| Crystal | Space group | Theory | Volume [Å³/atom] | lab value |
|---|---|---|---|---|
| B1 ZnO | - | SevenNet-l3i5 (machine-learned potential) | 10 | ZnO (P63mc): volume 11.90 Å³/atom (298 K, diffraction) |
| Pb2Hg2SSe3 | R3m, No. 160 | DFT-HSE06 | 33 | - |